Computed values

Calculations on a (112̄0) slab of InAuZr in No. 186 (film thickness 11.4 Å) with PET-OMAD-S (machine-learned potential) yield a surface energy σ of 1.5 J/m².
Calculations on B substituting for Si in SnHfSi2O7 in C2 (16.7% B) with r2SCAN yield a total spin magnetic moment of the cell of 1 μ_B and a max. atomic spin moment m_s of 0.229 μ_B.
With AM05, we obtain for AuNa₂RbO₂ in No. 58 a theoretical largest energy gap near the Fermi level of 2.250 eV and a theoretical energy separation between the highest filled and lowest empty states of 2.250 eV.
Calculations on BiPt₁₆Sb in No. 12 with PBEsol yield a bulk modulus B of 246 GPa.
Calculations on a (001) film of ScGe (about 10 Å thick, with Y for the outermost Sc) with PBEsol yield an average distance from each atom to its closest neighbor of 2.698 Å, an out-of-plane distance between the outermost atoms of 8.037 Å and a nearest-neighbor distance between a substituted site and the rest of the film of 2.795 Å.
With TM, we obtain for the Cu_Be defect in BeBaPH in No. 156 (substituted fraction x = 1/9) (remark: doubtful) a total spin magnetic moment of the cell of 0.500 μ_B and a max. atomic spin moment m_s of 0.116 μ_B.
Calculations on a (112̄0) slab of Al₂CoTi in No. 166 (film thickness 6.9 Å) with PBEsol+DMFT yield a largest paramagnetic-state d-shell local moment at long times of 0.833 μ_B, a maximum short-time (τ = 0) d-shell moment of 1.826 μ_B and a mass enhancement factor of 1.907.
Calculations on CrMo₄V₈ in No. 12 with r2SCAN yield a separation of the closest pair of atoms of 2.525 Å.
Calculations on the neutral V_Zr defect (next to 4 Hf and 8 Zr) in InZr₆Hf in No. 123 (32-atom cell, μ_i = μ_i(pure element)) with SevenNet-l3i5 (machine-learned potential) yield a ΔE_f of 1.7 eV.
With PBEsol, we obtain for the neutral Sn_Au defect in Sn₂AuNi₅ in No. 40 (supercell of 48 atoms) a density of electronic states g(E) within roughly 0.4 eV on either side of the Fermi level of 0.662 states/eV per atom.
With HSE06, we obtain for BaLaAsSe in R3m a c44 of 37.12 GPa, a Poisson's ratio ν_H in the Hill approximation of 0.246, a polycrystalline P-wave velocity of 4.115 km/s, a transverse wave speed c_T in a polycrystalline solid of 2.389 km/s and a Debye temperature derived from elastic moduli of 246.3 K.
With PBEsol, we obtain for V₃B₂ in No. 127 a volume per atom of 10 A^3/atom. When it is measured, the volume is 10.02 Å³/atom (diffraction).
With r2SCAN+SOC, we obtain for the neutral V_Bi defect in BiGaSr in No. 62 (24-atom cell, μ_i = μ_i(pure element)) (remark: doubtful: it includes the strain energy of another functional's geometry) a ΔE_f of 1.7 eV.
With PBEsol, we obtain for the (100) surface of EuHBr in P4/nmm (8.1 Å film) a max. atomic spin moment m_s of 6.730 μ_B.
With PBEsol, we obtain for Ti₂HfSb in No. 63 a density of electronic states g(E) within roughly 0.2 eV on either side of the Fermi level of 0.746 states/eV per atom, a VRH shear modulus G of 44.35 GPa, a Young's modulus (Voigt–Reuss–Hill average) of 119.1 GPa, a Poisson's ratio ν_H in the Hill approximation of 0.343, a polycrystalline P-wave velocity of 4.622 km/s and a transverse wave speed c_T in a polycrystalline solid of 2.262 km/s.
Calculations on a (110) slab of RhRuHf₂ in No. 123 (film thickness 4.5 Å) with HSE06 yield a theoretical band gap of 0.0 eV.
Calculations on a 2D sheet of PdF₄ in No. 64 (number of layers: 2) with MS1 yield a density of electronic states g(E) within roughly 0.2 eV on either side of the Fermi level of 0.373 states/eV per atom.
Calculations on a (112̄0) slab of Mg₂SrAs₂ in No. 164 (film thickness 17.6 Å) with HSE06 yield an ionization potential of 4.6 eV.
Calculations on InIr₄Y₅ in No. 123 with PBEsol yield a volume per atom of 21 A^3/atom.
With LAK, we obtain for the neutral V_Ge defect (site 2 of 2) in LuGe₂TaO₈ in No. 82 (supercell of 24 atoms) a total spin magnetic moment of the cell of 4 μ_B and a max. atomic spin moment m_s of 0.714 μ_B.
Calculations on a (110) slab of AlNiSc₂ in No. 123 (film thickness 11.3 Å) with LDA yield an E_vac − E_F of 3.9 eV.
With HISS, we obtain for In₅RuLa in No. 123 a density of electronic states g(E) within roughly 0.4 eV on either side of the Fermi level of 0.333 states/eV per atom.
With r2SCAN, we obtain for a (101) slab of Co₂RbSe₂ in No. 139 (film thickness 3.7 Å) (remark: doubtful: it includes the strain energy of another functional's geometry) a surface energy σ of 0.4 J/m².
With r2SCAN, we obtain for a neutral Zn vacancy (14-fold site) in Au3AgZn4 in R-3m (32-atom cell) a density of electronic states g(E) within roughly 0.4 eV on either side of the Fermi level of 0.236 states/eV per atom.
With N12, we obtain for a slab model of the (101) surface of PdCo₂Fe₂ (around 11 Å in thickness, indices relative to the ordered structure's axes, outermost Co exchanged for Mn) an E_vac − E_F of 3.7 eV.
With r2SCAN+rVV10, we obtain for the W_Ta defect (site 1 of 2) in IrTa in No. 51 (substituted fraction x = 1/12) a ΔE_sub of 0.7 eV.
Calculations on IrCoTi₂Ge₂ in No. 26 with r2SCAN yield a density ρ of 9.450 g/cm3, an average distance from each atom to its closest neighbor of 2.466 Å, a cell parameter a of 3.836 Å, a b of 7.200 Å, a c-axis length of 6.263 Å and an average nearest-neighbor distance around Ir (CN = 12) of 2.724 Å.
Calculations on Ga substituting for Zn in V2Ir9Zn in P4/mmm (1 in 4) with SOGGA yield a density of electronic states g(E) within roughly 0.4 eV on either side of the Fermi level of 0.748 states/eV per atom.
With BLYP, we obtain for Pd₂LaSrAs₂ in No. 164 (remark: doubtful) a density of electronic states g(E) within roughly 0.4 eV on either side of the Fermi level of 0.341 states/eV per atom.
With r2SCAN, we obtain for PbIr₂Y₅ in No. 69 a cell parameter a of 11.01 Å, a b of 11.01 Å and a c-axis length of 13.62 Å.
With HSE06, we obtain for a slab model of the (001) surface of RuNb₂ (slab thickness of about 10 Å) a theoretical band gap of 0.0 eV.
With HSE06, we obtain for the Ag_Na defect in OsNaKCl₆ in No. 149 (substituted fraction x = 1/6) a total spin magnetic moment of the cell of 12 μ_B and a max. atomic spin moment m_s of 1.416 μ_B.